First-principles data

* V4Mn3Rh (P4/mmm): DFT (r2SCAN) saturation magnetisation μ_0M_s 0.032 T, Fermi-level spin polarization 30 %
* ThCo9Si2 (No. 141): r2SCAN+SOC MAE per unit volume 0.60 MJ/m³, magnetocrystalline energy 0.063 meV per magnetic atom, μ₀H_a 1.5 T, magnetic hardness parameter 0.89, theoretical (BH)_max 190 kJ/m³, magnetic polarization J (spin only) 0.98 T
* Li3N (P6/mmm): DFT (r2SCAN) stiffness coefficient c11 133 GPa, stiffness coefficient c12 30.8 GPa, stiffness coefficient c13 6.8 GPa, stiffness coefficient c33 152 GPa, stiffness coefficient c44 18.2 GPa; vs observed: C11 = 114 GPa (acoustic slopes of measured phonon dispersion curves), C12 = 38 GPa (acoustic slopes of measured phonon dispersion curves), C33 = 118 GPa (acoustic slopes of measured phonon dispersion curves), C44 = 17 GPa (acoustic slopes of measured phonon dispersion curves)
* Fe5Rh6Pt (No. 65): DFT (r2SCAN) atomic volume 13.7 Å3/atom
* Tl5AgBr2Cl4 (No. 38): r2SCAN+rVV10 mean Bader basin volume V_Bader of Tl 32.4 Å³, mean Bader basin volume V_Bader of Ag 21.9 Å³, mean Bader basin volume V_Bader of Br 38.5 Å³, mean Bader basin volume V_Bader of Cl 30.1 Å³
* Ba4BiAs2 (No. 122): r2SCAN+rVV10 As 4s electron count per atom (filled states) 1.8, EF-referenced center of mass of the occupied As 4s partial DOS -8.80 eV, As 4p electron count per atom (filled states) 4.8, EF-referenced center of mass of the occupied As 4p partial DOS -0.78 eV
* Ba2NiF6 (No. 64): r2SCAN+U electron mass parallel to the b-axis 5.1 m_0, me* along c 5.1 m_0
* Sc2ZnIn (No. 225): DFT (r2SCAN) L* value 78, CIELAB a* 0.00, color parameter b* 5, CIELAB chroma C* 5